Calculated properties

YNi4B (space group No. 191), scandium incorporated on the yttrium sublattice (18-fold site), x_Sc = 16.7%; LDA; density of states N(E) averaged over approximately E_F ± 0.4 eV 0.555 states/eV per atom
TaMoSe4 (space group No. 187), arsenic incorporated on the selenium sublattice (next to 3 Ta), substituted fraction x = 1/16; PBE+D3(BJ); unit-cell parameter a 3.349 Å; length of lattice vector c 12.63 Å; average distance from the impurity site to the 3 nearest atoms 2.587 Å; change in average atomic volume -0.502 %
rock-salt KCl (space group Fm-3m), (110) surface, 11.0 Å film; r2SCAN; γ_surf 0.30 J m⁻²; vs experimental value: KCl (Fm-3m): surface energy = 0.11 J/m² (298 K)
SnGeS2 (space group No. 26), two-dimensional (2D) nanosheet, 4-layer-thick film; r2SCAN (remark: doubtful); electron affinity 3.10 eV
titanium dioxide (anatase), (110)-oriented surface, 4.0 Å thick; PBE; γ_surf 1.40 J m⁻²; vs experimental value: TiO2 (anatase, I41/amd): mean surface energy = 0.7 J/m²
monoclinic Ba2BiTaO6(010) surface, 12.1 Å thick; SevenNet-l3i5 (machine-learned potential); γ_surf 0.55 J m⁻²
Mn2NiSi(100) surface (space group No. 119), 5.4 Å thick; PBEsol; γ_surf 2.73 J m⁻²
molybdenum phosphide (space group No. 38), neutral molybdenum self-interstitial, +2% biaxial (10-10) strain, 32-atom supercell, P-rich conditions; PBE; formation energy E_f 7.89 eV
tetradymite-type Sb2SeTe2 (space group R-3m); PBE+D3(BJ); atomic volume 29.7 Å3/atom; vs experimental value: volume = 30.32 Å³/atom (302 K, diffraction)
α-gallium oxide (space group No. 167), nitrogen incorporated on the oxygen sublattice, x_N = 4.17%; AM05; total spin magnetic moment of the cell 0.999 Bohr magnetons; maximum local spin moment 0.503 Bohr magnetons
SnGeSi (space group No. 156), neutral interstitial copper atom, periodic cell with 24 atoms; LDA; density of states N(E) averaged over approximately E_F ± 0.4 eV 0.143 states/eV per atom
Ag12Sn3Sb (space group Pmm2), Mg substituting for Ag (site 3 of 8), 8.33% Mg; PBEsol; density of states N(E) averaged over approximately E_F ± 0.4 eV 0.256 states/eV per atom
GaS, As substituting for S in a sheet, under +1.2% of biaxial strain in its plane, 25% As; HSE03; workfunction 5.91 eV
SnGeO4 (space group No. 65), neutral tin on the germanium site, 24-site supercell, all Δμ = 0 relative to the elemental phases; PBE+D3(BJ); formation energy E_f -0.21 eV
SnGeSe4 (space group No. 164); PBE+rVV10L (remark: doubtful); density of states N(E) averaged over approximately E_F ± 0.4 eV 0.249 states/eV per atom
BaZrAl4SiGe3 (space group No. 6); MACE-MPA-0 (machine-learned potential); atomic volume 21.7 Å3/atom